According to PBEsol, β-silicon nitride has a calculated direct band gap of 4.210 eV. Experimentally, Si3N4 (c (cubic), Fd-3m) has a band gap of 4.8 eV.
At the PBE0 level, Al3Y2BN6 (space group P3m1, #156) (cell parameters taken from In2Al3BN6) shows a calculated direct band gap of 3.637 eV.
According to HSE06@PBE, ordered In0.5Ga0.5N (space group P-4m2, #115) (uniaxial strain ε = +2% along [100]) has a calculated direct band gap of 1.070 eV. In experiments on In0.5Ga0.5N (alloy, wurtzite, P63mc), the band gap is 1.75 eV (film, 295 K, optical absorption).
At the HSE06@PBE level, Al4Te2SeS (space group Pm, #6) (under biaxial strain of -0.5% in the (100) plane) shows a calculated direct band gap of 2.199 eV.
At the r2SCAN level, tungsten trioxide (space group Pm-3m, #221) (+2.4% (001) biaxial strain, out-of-plane dimension fixed) shows a calculated direct band gap of 1.846 eV. In experiments on unstrained WO3 (P21/c), the smallest direct gap is 3.5 eV (direct optical gap, photoelectrochemical).
According to GW (G0W0 from PBE), ordered Si0.75Ge0.25 (space group P-4m2, #115) has a calculated direct band gap of 1.180 eV.
At the PBEsol level, CuBiSeO (space group P4/nmm, #129) (uniaxial strain ε = +0.8% along [100]) (remark: doubtful: the gap is so narrow that the bands may be crossed or inverted) shows a calculated direct band gap of 0.111 eV.
At the r²SCAN+rVV10 level, Ga3AsSb2 (space group Imm2) (-0.5% uniaxial strain along [010]) (remark: doubtful: the gap is so narrow that the bands may be crossed or inverted) shows a calculated direct band gap of 0.068 eV.
According to GW (G0W0 from PBE), CLYC (CLYC) has a calculated direct band gap of 7.753 eV. When it is measured, the band gap is 7.5 eV (estimate from optical spectroscopy).
According to HSE06@PBE, rhombohedral TaBiBa2O6 (under biaxial strain of +2.4% in the (10-10) plane) (remark: doubtful: the cells may differ in a second way, such as a distortion that only some of them made, so their differences needn't come from the stated change) has a calculated direct band gap of 3.523 eV. In the lab, TaBiBa2O6 (R-3) shows a band gap of 3.2 eV (film, 40 nm, optical absorption).
At the HSE06@PBE level, wurtzite gallium phosphide shows a calculated direct band gap of 2.026 eV. Measurements on GaP (P63mc) find a band gap of 2.19 eV (nanostructure, film, 10 K, photoluminescence excitation).
At the HSE06@PBE level, Sn2GeSi3N8 (space group Pm, #6) (under biaxial strain of -0.5% in the (001) plane) shows a calculated direct band gap of 3.424 eV.
At the r2SCAN level, VZnAsO6 (space group Cm, #8) shows a calculated direct band gap of 2.437 eV.
At the GW (G0W0 from LDA) level, HfZrO4 (space group P-4m2) (+1.6% biaxial strain in the (001) plane, other dimensions held) shows a calculated direct band gap of 5.878 eV.
At the RPBE level, a 2D sheet of NbMo2ReS8 (niobium molybdenum rhenium sulfide) (ε_biax = +3% in plane) shows a calculated direct band gap of 1.042 eV.
According to GFN1-xTB (tight binding), a 2D sheet of MoSSe (ε_biax = +2% in plane) has a calculated direct band gap of 1.161 eV.
At the HSE06 level, a sheet of TlGaSSe shows a calculated direct band gap of 1.157 eV.
At the HSE06@PBE level, cassiterite (tin dioxide) shows a calculated direct band gap of 2.725 eV. In experiments on it, the band gap is 3.5 eV (approximate).
According to HSE06@PBE, GeSiO4 (space group P-3m1) (at 6 GPa) has a calculated direct band gap of 6.068 eV.
According to r2SCAN, Lu2La2N3F3 (space group Pm, #6) has a calculated direct band gap of 2.358 eV.
At the r2SCAN level, a 2D sheet of zirconium diiodide shows a calculated direct band gap of 0.630 eV.
According to PBE0@PBE, 4H-silicon carbide (under biaxial strain of +1% in the (11-20) plane) has a calculated direct band gap of 4.983 eV. Experimentally, unstrained SiC (cubic, F-43m) has a smallest direct gap of 6.0 eV (300 K).
At the HSE06@PBE level, ordered Ge2.5Si0.5N4 (space group I-4, #82) (under +6.75% shear between [100] and [001]) shows a calculated direct band gap of 3.108 eV.
According to HSE06@PBE, C (space group Fd-3m) (-2% uniaxial strain along [001]) has a calculated direct band gap of 6.535 eV. In the lab, unstrained C (diamond, Fd-3m) shows a smallest direct gap of 7.3 eV (298 K).
According to PBE+D3(BJ), InGa3As4 (space group P-4m2) has a calculated direct band gap of 0.284 eV. In experiments on In0.25Ga0.75As (alloy, F-43m), the band gap is 1.18 eV (film, strained on GaAs, optical measurement).
At the PW91 level, titanium dioxide (space group P4_2/nmc, #137) shows a calculated direct band gap of 2.499 eV. Experimentally, TiO2 (anatase, I41/amd) has a smallest direct gap of 3.5 eV.
At the GW (G0W0 from PBE) level, nickel diarsenide (space group C2/c, #15) (uniaxial strain ε = +2% along [001]) (remark: doubtful: the step to a band edge, which was taken from another method's bands, may not hold here) shows a calculated direct band gap of 0.496 eV. Experiment gives unstrained NiAs2 (β, rammelsbergite, marcasite type, Pnnm) a band gap of 0.05 eV (ceramic, thermal gap, approximate, from data at 400-500 K, resistivity vs temperature).
At the PBEsol level, AgTlI2 (silver thallium iodide) (space group I4/mcm, #140) (under biaxial strain of +0.5% in the (001) plane) shows a calculated direct band gap of 1.206 eV.
According to r2SCAN, BaNi2P2O8 (space group R-3) has a calculated direct band gap of 3.140 eV.
At the r2SCAN level, CO2 (space group P6222) (at 6 GPa) shows a calculated direct band gap of 7.098 eV.
At the HSEsol level, ordered Ge0.875Si0.125 (space group P3m1, #156) shows a calculated direct band gap of 0.632 eV.
According to PBE0@PBE, GaAl5P6 (gallium aluminum phosphide) (space group Pm, #6) has a calculated direct band gap of 2.914 eV.